Calculations on Ge2BiSb3Te8 (Cm) (at 1 GPa) with DFT (r2SCAN) yield a cell parameter a of 26.83 Å, a b-axis lattice constant of 4.271 Å, a c of 7.407 Å, a D_calc of 6.836 g/cm3, a mean nearest-neighbour (NN) spacing of 2.941 Å and a shortest center-to-vertex distance in the Sb coordination polyhedron of 2.950 Å.
As measured, PbHfO3 (perovskite, Pbam) has a band gap of 3.4 eV (optical measurement). With DFT (PBE), we obtain for cubic lead hafnate a calculated E_gap of 2.40 eV.
With r2SCAN+D3(BJ), we obtain for NbW2MoS8 (Pmm2, no. 25) (+3% biaxial (010) strain at constant perpendicular cell length) a mean nearest-neighbour (NN) spacing of 2.434 Å, a shortest center-to-vertex distance in the S coordination polyhedron of 2.421 Å and a longest S–neighbour distance in the first coordination sphere of 2.475 Å.
With DFT (PBE), we obtain for ZrHfNbN3 (Imm2, no. 44) a mean atomic volume of 11.6 A^3/atom.
With DFT (PBEsol), we obtain for PdPtCo2O4 (C2/m, no. 12) (under biaxial strain of +3% in the (100) plane) (remark: doubtful) a strain energy E_s of 21.05 meV/atom.
Calculations on MgAl (R-3m, no. 166) (+1.5% strain along the [1-100] axis, no transverse cell relaxation) with DFT (PBEsol) yield a DOS within ~0.2 eV of E_F of 0.413 states/eV per atom, an average Fermi velocity of 11.79 10⁵ m/s, a strain energy E_s of 1.221 meV/atom and a σ_uniaxial (tensile > 0) of 1.412 GPa.
With HSE06@PBE, we obtain for CsKPb2Cl6 (P4/mmm, no. 123) a calculated E_gap of 2.52 eV.
Calculations on ordered Sn0.1Ge0.9 (Cm, no. 8) with GFN1-xTB (tight binding) yield a mean atomic volume of 25.0 A^3/atom.
Calculations on FeCo2Ga (Cmmm, no. 65) (under biaxial strain of +1% in the (001) plane) with DFT (PBEsol) yield a cell parameter a of 5.671 Å, a b-axis lattice constant of 11.43 Å, a c of 2.833 Å, a D_calc of 8.803 g/cm3, a mean nearest-neighbour (NN) spacing of 2.440 Å and a shortest center-to-vertex distance in the Fe coordination polyhedron of 2.427 Å.
With PET-OMat-S (machine-learned potential), we obtain for Hf3WFe8 (P3m1) a formation energy per atom of -0.21 eV per atom.
Calculations on Pb3Ti2O7 (I4/mmm, no. 139) with LAK (remark: doubtful: it includes the strain energy of another functional's geometry) yield a formation energy per atom of -2.38 eV per atom.
Calculations on ordered CdSe0.5Te0.5 (P-4m2, no. 115) with DFT (PBE) yield a formation energy per atom of -0.53 eV per atom.